According to r²SCAN+D4, Co4Nb2O9 (P-3c1) has an E_form of -2.0 eV per atom.

At the BLYP level, ScCo2 (Fd-3m) shows an E_form of -0.4 eV per atom. Experimentally, it has a formation enthalpy of -97.49 kJ/mol (powder, direct synthesis calorimetry).